Calculated properties

We ran DFT-r2SCAN on MnPd4Cu3Ni (Fmm2) (at 6 GPa) and found that its volume is 12.9 Å³/atom.
When oxygen (P41212) is calculated with BEEF-vdW, the volume is 18.8 Å³/atom.
We ran DFT-PBEsol on YZn2Ga (Cmcm) and found that its volume is 17.7 Å³/atom.
When BaCa3O12 (C2) is calculated with DFT-PBEsol, the volume is 13.2 Å³/atom.
We ran DFT-PBEsol on BiSbO2Se (Cmmm) ((001)-plane biaxial strain: -0.75%) and found that its volume is 17.2 Å³/atom.
When AgZnTe2 (I-42d) (-1.5% axial strain in the [110] direction) is calculated with PET-OMat-S (machine-learned potential), the volume is 30.6 Å³/atom.
When LiYbGa (P-6m2) is calculated with MACE-MPA-0 (machine-learned potential), the volume is 22.6 Å³/atom.
We ran PET-OMat-S (machine-learned potential) on Ta3Sn (Pm-3n) (+2% uniaxial strain along [111]) and found that its volume is 18.9 Å³/atom. In experiments on unstrained Ta3Sn (Pm-3n), the volume is 18.36 Å³/atom (diffraction).
We ran DFT-PBEsol on BaFePtO6 (P-31c) (alternating spin-up and spin-down (0001) planes) (remark: doubtful) and found that its volume is 14.1 Å³/atom.
We ran DFT-PBEsol on ZrIr2SiGe (I4mm) (-4.5% axial strain in the [001] direction) and found that its volume is 15.6 Å³/atom.
We ran DFT-HSE06 on Ti2Sb (P63/mmc) and found that its volume is 17.8 Å³/atom.
We ran DFT-r2SCAN on PbMn2SeTe2 (P3m1) (remark: not the ground state) and found that its volume is 33.7 Å³/atom.
We ran DFT-r2SCAN on GeSnTe2 (P4/mmm) and found that its volume is 29.5 Å³/atom.
We ran DFT-r2SCAN on MnSn6 (Cmcm) and found that its volume is 25.5 Å³/atom.
When Cd4SSe3 (Pmm2) is calculated with DFT-HSE06, the volume is 28.1 Å³/atom.
We ran PET-OMat-S (machine-learned potential) on 15R-zinc monosulfide (R3m) and found that its volume is 20.2 Å³/atom. In experiments on it, the volume is 19.85 Å³/atom (15-layer polytype, diffraction).